Calculated properties

- orthorhombic Ba2CuPt2 (Immm, No. 71): r²SCAN reflectance at a wavelength of 450 nm 40 %, reflectance at a wavelength of 550 nm 41 %, reflectance at a wavelength of 633 nm 46 %, reflectance at a wavelength of 650 nm 47 %
- orthorhombic B2CuNi6 (Immm, No. 71): r²SCAN plasma energy ħω_p 3.00 eV, rms band velocity at the Fermi level 2.57 ×10⁵ m/s, ρλ 15.0 ×10⁻¹⁶ Ω m², minimum plasma frequency 2.54 eV, plasma frequency along the direction where it is highest 3.49 eV, resistivity × MFP along the best axis 11.6 ×10⁻¹⁶ Ω m²
- YbRuIrGe2 (I-4m2): r²SCAN absorptive part of the interband relative permittivity at 0.5 eV 50, absorptive part of the interband relative permittivity at 0.75 eV 31, absorptive part of the interband relative permittivity at 1 eV 19, absorptive part of the interband relative permittivity at 1.25 eV 15, absorptive part of the interband relative permittivity at 1.5 eV 15, absorptive part of the interband relative permittivity at 2 eV 15
- K3Tl3OsO8 (C2/m): HSE calculated direct band gap 1.21 eV
- K3Y2PuS6 (C2/m): r2SCAN+rVV10 main component Vzz of the EFG tensor at Y 2.01 ×10²¹ V/m², asymmetry parameter η of the Y EFG tensor 0.01
- BiMnGaO5 (Pbam): r2SCAN+U magnetic moment per atom 0.00 μB per atom
- hexagonal CNb (P63/mmc, No. 194): r²SCAN shear modulus of elasticity 175 GPa, E 442 GPa, Poisson ratio 0.26, crystal density 7.75 g/cm³, bulk modulus −V(∂P/∂V) 311 GPa, universal anisotropic index 0.09; vs observed: CNb (Fm-3m): Young's modulus = 580 GPa, Poisson's ratio = 0.22 (experiment of Brown et al. 1966), density = 7.8 g/cm³ (298 K), bulk modulus = 296 GPa; CNb (cubic, Fm-3m): shear modulus = 200 GPa (293 K)
- rhombohedral As2HgLi4 (R-3m, No. 166): r2SCAN shifted to the HSE06 gap n(0) 2.64, high-frequency dielectric constant 6.99, RI at 589 nm 3.08, long-wavelength refractive-index anisotropy 1.026, birefringence at 589 nm 1.639, direct optical absorption onset E_onset at 1 μm⁻¹ 2.08 eV
- hexagonal AuC2CoV4 (P-6m2, No. 187): r²SCAN maximum sphere-projected spin moment 1.74 μ_B
- ZrPdAs2 (P4/nmm): r²SCAN plasma energy ħω_p 4.56 eV, rms band velocity at the Fermi level 4.75 ×10⁵ m/s, ρλ 15.7 ×10⁻¹⁶ Ω m², minimum plasma frequency 3.04 eV, plasma frequency along the direction where it is highest 5.16 eV, resistivity × MFP along the best axis 12.6 ×10⁻¹⁶ Ω m²
- tetragonal Co2HoSi2 (I4/mmm, No. 139): r²SCAN bulk modulus K 162 GPa
- tetragonal AgAl2Te4 (P-42m, No. 111): r2SCAN+rVV10 ΔEf -0.37 eV/atom
- CaLaRh4Sn2 (P-6m2): r²SCAN average partial charge on calcium by Bader partitioning 1.39 e, average partial charge on lanthanum by Bader partitioning 1.49 e, average partial charge on rhodium by Bader partitioning -0.86 e, average partial charge on tin by Bader partitioning 0.27 e
- orthorhombic BFeNb (Pnma, No. 62): r²SCAN average partial charge on niobium by Bader partitioning 1.24 e, average partial charge on iron by Bader partitioning 0.00 e, average partial charge on boron by Bader partitioning -1.24 e
- Co3Ir (Pmm2): r²SCAN average atomic basin volume of cobalt from Bader analysis 10.4 Å³, average atomic basin volume of iridium from Bader analysis 16.1 Å³
- SrPdGa2Ge (Cmcm): r²SCAN mean atomic volume 20.2 Å3/atom
- tetragonal F10Hg4Pb (I4/m, No. 87): r²SCAN me* (∥ ab) 1.6 m₀, effective electron mass in the c direction 1.1 m₀
- tetragonal AlCu (I41/amd, No. 141): r²SCAN unscreened Drude plasma frequency ħω_p 8.00 eV, minimum unscreened plasma energy over polarizations 7.47 eV, lowest volume plasmon energy Ep 16.78 eV, localised surface plasmon Q factor (−ε1/ε2) for 633 nm light 1.4, solar energy absorption of an opaque layer 23 %, visible light transmission (VLT) through a 10 nm film 24 %
- monoclinic C12H12N6O8 (P21/c, No. 14): r2SCAN+rVV10 average electron effective mass 3.80 m₀
- rhombohedral Cs2F12Pu3Rb (R-3m, No. 166): r2SCAN shifted to the HSE06 gap direct optical absorption onset E_onset at 1 μm⁻¹ 3.12 eV, calculated absorption threshold measured from the band-gap energy 0.00 eV, direct optical absorption onset E_onset at 10 μm⁻¹ 4.30 eV, α at 589 nm (direct transitions only) 0.00 per μm, ideal solar cell efficiency η (thickness L = 0.5 μm, direct absorption) 1.9 %
- Sc2Br2Cl (C2/m): r2SCAN+SOC spin splitting ΔEVB 0.00 meV, valence-band spin-splitting constant 0.00 eV Å, spin splitting of the conduction band 0.00 meV, coefficient α of the linear-in-k spin splitting in the conduction band 0.00 eV Å
- hexagonal PPtSr (P-6m2, No. 187): r²SCAN average atomic basin volume of strontium from Bader analysis 18.2 Å³, average atomic basin volume of platinum from Bader analysis 26.1 Å³, average atomic basin volume of phosphorus from Bader analysis 21.8 Å³
- hexagonal LuO3Sc (P63cm, No. 185): r²SCAN bulk modulus K 168 GPa
- monoclinic BaBi2PdPt (P21/m, No. 11): r2SCAN+rVV10 density of states at the Fermi level with spin-orbit coupling 0.49 per eV per atom